DFT results

1. α-cristobalite GeO2 (space group P41212): HSE06 mean atomic volume 16 Å3/atom [lab value: GeO2 (P42/mnm): volume = 9.20 Å³/atom (diffraction)]
2. ordered Y2CSe0.5S0.5 (space group R3m, rhombohedral), 2 + 2 superlattice: PET-OMat-S+D3(BJ) (machine-learned potential) mean atomic volume 19 Å3/atom
3. Pt2Mg3Ag3 intermetallic (space group R-3m, rhombohedral), 1 + 1 superlattice: PET-OMat-S (machine-learned potential) ΔE_f -0.4 eV/atom
4. CaCe3Se4 (calcium cerium selenide) (space group Cmmm, orthorhombic): PBEsol DOS near E_F (about ±0.4 eV) 3.044 states/eV per atom, spin polarisation in the vicinity of the Fermi level 62.67 %, largest on-site spin moment 0.894 μB
5. NiPtO4 (nickel platinum oxide) (space group P-3m1, trigonal), 1 + 1 superlattice: RPA@r²SCAN ΔE_f -0.5 eV/atom
6. Pt2Mo-type VNi2 (space group Immm, orthorhombic): HSE06 computed band gap 0.0 eV
7. HfFeIr2Co2AlGa (space group P-4m2, tetragonal), 1 + 1 superlattice: optB86b-vdW net spin moment 0.7 Bohr magnetons per atom
8. Hf6SnGeN2 (space group Amm2), 1 + 1 superlattice: r2SCAN mass density 12.82 g/cm3, avg. NN distance r_NN 2.364 Å, cell parameter a 8.675 Å, unit-cell parameter b 3.414 Å, cell parameter along the c axis 11.29 Å, average distance d_avg from Ge to the 8 nearest atoms 2.780 Å